DFT results

When Al11O15N in No. 1 is calculated with HSE06, the calculated Eg is 5.99 eV.
Experiment gives SrNb2O6 (P21/c) a band gap of 4.18 eV (powder, UV-vis diffuse reflectance absorption edge). We ran HSE06 on the strontium niobium oxide SrNb2O6 in No. 60 and found that its calculated Eg is 5.48 eV.
When the magnesium zinc selenide MgZn3Se4 in No. 121 is calculated with an optimally tuned hybrid with spin-orbit coupling, the calculated Eg is 3.29 eV.
When intermetallic Sc3Cu in No. 62 is calculated with r2SCAN, the calculated Eg is 0.00 eV.